[r2SCAN] In₂AlGaB₂N₆ (No. 1): density = 5.360 g/cm³, mean distance to the nearest neighbour = 1.633 Å, lattice constant a = 5.238 Å, lattice constant b = 5.302 Å, lattice constant c = 5.564 Å, mean distance from the N site to its first shell of neighbours = 1.821 Å
[HSE06] BaBeGeO₄ (No. 8): density = 4.649 g/cm³, mean distance to the nearest neighbour = 1.783 Å, lattice constant a = 8.927 Å, lattice constant b = 5.388 Å, lattice constant c = 5.094 Å, β of the conventional cell = 124.4 °
[HSE06] SrAg₂O₂ (No. 141): density = 6.545 g/cm³, mean distance to the nearest neighbour = 2.149 Å, lattice constant a = 5.697 Å, lattice constant c = 10.48 Å, mean distance from the Ag site to its 2 nearest neighbours = 2.083 Å
[r2SCAN] Nb₃MoW (No. 63): density = 10.91 g/cm³, mean distance to the nearest neighbour = 2.776 Å, lattice constant a = 4.573 Å, lattice constant b = 16.25 Å, lattice constant c = 4.573 Å, mean distance from Mo to its 8 nearest neighbours = 2.788 Å
[r2SCAN+rVV10] HfW2S2Se4 (P3m1): density = 8.087 g/cm³, mean distance to the nearest neighbour = 2.525 Å, lattice constant a = 3.458 Å, lattice constant c = 18.36 Å, mean distance from the W site to its 6 nearest neighbours = 2.531 Å
[r2SCAN] TiNi₂B₂ (No. 139): density = 6.623 g/cm³, mean distance to the nearest neighbour = 2.022 Å, lattice constant a = 3.311 Å, lattice constant c = 8.549 Å, mean distance from the Ti site to its 16 nearest neighbours = 2.598 Å
[r2SCAN] MoIr2 (Cmcm): density = 18.29 g/cm³, mean distance to the nearest neighbour = 2.692 Å, lattice constant a = 8.289 Å, lattice constant b = 4.839 Å, lattice constant c = 4.350 Å, mean distance from the Ir site to its 12 nearest neighbours = 2.737 Å
[r2SCAN] CaMgHgF₆ (No. 44): density = 5.565 g/cm³, mean distance to the nearest neighbour = 2.211 Å, lattice constant a = 3.808 Å, lattice constant b = 5.358 Å, lattice constant c = 11.09 Å, mean distance from the Mg site to its 8 nearest neighbours = 2.201 Å
[HSE06+D3] KTlO (No. 166): density = 6.209 g/cm³, mean distance to the nearest neighbour = 2.546 Å, lattice constant a = 3.843 Å
[r2SCAN] InGaSe₃ (No. 194): density = 5.625 g/cm³, mean distance to the nearest neighbour = 2.596 Å, lattice constant a = 4.185 Å, lattice constant c = 16.40 Å, mean distance from the Se site to its first shell of neighbours = 2.676 Å
[r2SCAN] TiTaGaAl (No. 47): density = 8.474 g/cm³, mean distance to the nearest neighbour = 2.801 Å, lattice constant a = 3.940 Å, lattice constant b = 3.984 Å, lattice constant c = 4.064 Å, mean distance from the Ta site to its 12 nearest neighbours = 2.826 Å
[r2SCAN] CaRuNiSi₂ (No. 119): density = 5.345 g/cm³, mean distance to the nearest neighbour = 2.487 Å, lattice constant a = 3.974 Å, lattice constant c = 10.08 Å, mean distance from the Ni site to its 4 nearest neighbours = 2.336 Å
[r2SCAN] Zr₄CN₃ (No. 6): density = 6.251 g/cm³, mean distance to the nearest neighbour = 2.131 Å, lattice constant a = 5.756 Å, lattice constant b = 3.332 Å, lattice constant c = 6.107 Å, β of the conventional cell = 108.2 °
[r2SCAN] CsHTe (P21/m): density = 3.589 g/cm³, mean distance to the nearest neighbour = 2.263 Å, lattice constant a = 5.207 Å, lattice constant b = 6.018 Å, lattice constant c = 7.957 Å, β of the conventional cell = 103.9 °
[PBEsol] RbLiS (No. 187): density = 2.810 g/cm³, mean distance to the nearest neighbour = 2.753 Å, lattice constant a = 4.191 Å, lattice constant c = 4.835 Å, mean distance from the S site to its 3 nearest neighbours = 2.420 Å
[r2SCAN] ZrRu2In (Fm-3m): density = 10.10 g/cm³, mean distance to the nearest neighbour = 2.793 Å, lattice constant a = 6.450 Å, mean distance from the Zr site to its 8 nearest neighbours = 2.793 Å
[r2SCAN] L12 VNi₃: density = 8.570 g/cm³, mean distance to the nearest neighbour = 2.496 Å, lattice constant a = 3.530 Å, mean distance from the Ni site to its 12 nearest neighbours = 2.496 Å
[PBEsol] Sn₂Cd₄SeTe₅ (No. 156): density = 7.083 g/cm³, mean distance to the nearest neighbour = 2.987 Å, lattice constant a = 4.276 Å, lattice constant c = 20.78 Å, mean distance from the Cd site to its 6 nearest neighbours = 2.991 Å
[r2SCAN] NbWSiP (No. 44): density = 9.020 g/cm³, mean distance to the nearest neighbour = 2.487 Å, lattice constant a = 3.265 Å, lattice constant b = 3.429 Å, lattice constant c = 11.04 Å, mean distance from the Si site to its 6 nearest neighbours = 2.547 Å
[r2SCAN] AgTlSe (No. 62): density = 8.741 g/cm³, mean distance to the nearest neighbour = 2.862 Å, lattice constant a = 8.429 Å, lattice constant b = 4.667 Å, lattice constant c = 7.556 Å, mean distance from the Se site to its 4 nearest neighbours = 2.779 Å; vs experimental value: density = 8.93 g/cm³ (TiNiSi type, X-ray diffraction), a = 7.476, b = 4.638, c = 8.69 Å (diffraction, on the paper's own axes)
[r2SCAN] YCuGa₅ (No. 123): density = 6.652 g/cm³, mean distance to the nearest neighbour = 2.654 Å, lattice constant a = 4.296 Å, lattice constant c = 6.779 Å, mean distance from the Ga site to its first shell of neighbours = 2.911 Å
[r2SCAN] Ba₂Ca₂GaSn (No. 2): density = 3.964 g/cm³, mean distance to the nearest neighbour = 3.280 Å, lattice constant a = 7.797 Å, lattice constant b = 7.964 Å, lattice constant c = 8.823 Å, mean distance from Ga to its 11 nearest neighbours = 3.471 Å
[HSE06] LuH₂S₂Cl (No. 11): density = 4.068 g/cm³, mean distance to the nearest neighbour = 1.801 Å, lattice constant a = 7.668 Å, lattice constant b = 3.794 Å, lattice constant c = 7.972 Å, β of the conventional cell = 103.2 °
[rVV10] Au2Al2SeTe3 (P3m1): density = 6.669 g/cm³, mean distance to the nearest neighbour = 2.596 Å, lattice constant a = 3.992 Å, lattice constant c = 16.41 Å, mean distance from the Au site to its 4 nearest neighbours = 2.780 Å
[rVV10] Hf₄S₅Se₃ (No. 6): density = 6.412 g/cm³, mean distance to the nearest neighbour = 2.597 Å, lattice constant a = 6.429 Å, lattice constant b = 3.716 Å, lattice constant c = 12.05 Å, β of the conventional cell = 90.39 °
[rVV10] LaMnAs (No. 129): density = 6.976 g/cm³, mean distance to the nearest neighbour = 2.683 Å, lattice constant a = 4.044 Å, lattice constant c = 7.823 Å, mean distance from the La site to its 12 nearest neighbours = 3.411 Å
[r2SCAN] Ni6GeAs (P4/mmm): density = 9.348 g/cm³, mean distance to the nearest neighbour = 2.502 Å, lattice constant a = 3.539 Å, lattice constant c = 7.089 Å, mean distance from the Ge site to its 12 nearest neighbours = 2.502 Å
[r2SCAN] CoNiSi2 (P4mm): density = 6.472 g/cm³, mean distance to the nearest neighbour = 2.326 Å, lattice constant a = 3.078 Å, lattice constant c = 4.707 Å, mean distance from the Co site to its 10 nearest neighbours = 2.468 Å
[r2SCAN] BSbO₄ (No. 216): density = 2.999 g/cm³, mean distance to the nearest neighbour = 1.517 Å, lattice constant a = 7.579 Å, mean distance from the Sb site to its 4 nearest neighbours = 1.826 Å
[r2SCAN] KNaCdS₂ (No. 119): density = 3.090 g/cm³, mean distance to the nearest neighbour = 2.830 Å, lattice constant a = 4.325 Å, lattice constant c = 13.71 Å, mean distance from the S site to its 4 nearest neighbours = 2.634 Å
[PBEsol] LuPO₄ (No. 125): density = 7.231 g/cm³, mean distance to the nearest neighbour = 1.690 Å, lattice constant a = 5.329 Å, lattice constant c = 4.365 Å, mean distance from the P site to its 4 nearest neighbours = 1.562 Å; vs experimental value: LuPO4 (I41/amd): density = 6.53 g/cm³
[HSE06] Be₂SiGeP₃Sb (No. 1): density = 3.706 g/cm³, mean distance to the nearest neighbour = 2.231 Å, lattice constant a = 5.308 Å, lattice constant b = 5.315 Å, lattice constant c = 6.476 Å, mean distance from Ge to its 4 nearest neighbours = 2.400 Å